Within HSE06, tetragonal GaAlN2 (P4/mmm, tetragonal) (+2% biaxial strain in the (100) plane) is found to have a calculated smallest direct gap of 3.252 eV. Within TASK, rhombohedral Ga2Al3P5 (R3m, rhombohedral) (at 1 GPa) is found to have a calculated smallest direct gap of 3.017 eV. orthorhombic AlSe (Pnnm, orthorhombic) was studied in HSE06, where its calculated smallest direct gap equals 2.376 eV. Within DD-r2SCANH, Ba4SbTe2I (I4/mmm) (on the lattice of Ba4SbTe2Br) is found to have a calculated smallest direct gap of 1.571 eV. Within HSEsol, Ag2CuAsSe4 (I-4) is found to have a calculated smallest direct gap of 0.543 eV and a hole mass (harmonic mean over directions) of 0.167 m_e. trigonal ZrSnPtS6 (P3m1, trigonal) (+0.75% shear strain between [1-100] and [0001]) was studied in optPBE-vdW, where its calculated smallest direct gap equals 1.281 eV. rhombohedral Ga2Al5P7 (R3m, rhombohedral) (on the lattice of Ga2Al5As7) was studied in r²SCAN, where its calculated smallest direct gap equals 1.965 eV. Within evGW0@r2SCAN, tetragonal Ag3H2F (I4/mmm, tetragonal) is found to have a calculated smallest direct gap of 1.364 eV. Within HSE06, tetragonal Rb2CdF2I2 (I4/mmm, tetragonal) (-0.5% biaxial strain in the (001) plane) is found to have a calculated smallest direct gap of 3.696 eV. rhombohedral BaSiF6 (R-3m, rhombohedral) was studied in LDA, where its calculated smallest direct gap equals 7.763 eV. rhombohedral Ca2LaTaO6 (R-3, rhombohedral) (+0.8% biaxial strain in the (0001) plane) was studied in HSE06, where its calculated smallest direct gap equals 5.105 eV. trigonal Sn3S4Se2 (P3m1, trigonal) was studied in HISS, where its calculated smallest direct gap equals 2.282 eV. orthorhombic Hf3GeO8 (Pmmm, orthorhombic) was studied in r2SCANh, where its calculated smallest direct gap equals 3.076 eV. monoclinic ScS2 (C2/m, monoclinic) (on the lattice of LuS2) was studied in HSE06, where its calculated smallest direct gap equals 2.701 eV. Mg2HfTiN4 (P2/m) was studied in B3PW91, where its calculated smallest direct gap equals 1.975 eV. Experiment gives SnO2 (Pbcn) a band gap of 3.74 eV (film, optical transmission). Within HSE06, alpha-PbO2-type SnO2 (Pbcn, orthorhombic) (+1.6% biaxial strain in the (001) plane) is found to have a calculated smallest direct gap of 2.932 eV.